According to r²SCAN, BaMgCu in P4/nmm has an atomic volume of 30.3 Å3/atom.

According to GGA-PBEsol, V$_4$Ru$_4$Zn$_3$Cu in I4mm has an atomic volume of 13.1 Å3/atom.

According to r²SCAN+D3(BJ), C$_4$H$_9$N$_5$ in C2/c (biaxially strained by -0.5% in the (001) plane) has an atomic volume of 8.4 Å3/atom. Experiment gives unstrained C4H9N5 (C2/c) a volume of 8.69 Å³/atom (150 K, diffraction).

At the PET-OMat-S (machine-learned potential) level, MgAgZn$_2$Se$_4$ in Ama2 shows an atomic volume of 25.3 Å3/atom.

According to GGA-PBEsol, Ti$_3$CrCN in Amm2 (two-up, one-down spin sequence) has an atomic volume of 11.6 Å3/atom.

According to rVV10, C$_2$H$_6$Mg in P2$_1$/c has an atomic volume of 8.5 Å3/atom.

At the bond-order (force field) level, Cd$_3$Zn$_5$Te$_8$ in R3m (at 1.5 GPa) shows an atomic volume of 28.8 Å3/atom.

At the HISS+SOC level, NbV$_2$Ge in Ama2 shows an atomic volume of 14.4 Å3/atom.

According to GGA-PBEsol, zircon-type scandium orthovanadate (-3.6% axial strain in the [001] direction) has an atomic volume of 11.5 Å3/atom. Experimentally, unstrained ScVO4 (I41/amd) has a volume of 11.79 Å³/atom (296 K, diffraction).

At the HSEsol level, MoIrNi in P21/m (-1% biaxial strain in the (001) plane) shows an atomic volume of 12.8 Å3/atom.

According to r²SCAN, Zn$_2$GaMg in Pmma has an atomic volume of 16.4 Å3/atom.

At the PET-MAD-S 1.6 (machine-learned potential) level, 15R-zinc monosulfide (biaxially strained by +1.5% in the (0001) plane) shows an atomic volume of 20.0 Å3/atom. Measurements on unstrained ZnS (15-layer polytype, R3m) find a volume of 19.85 Å³/atom (diffraction).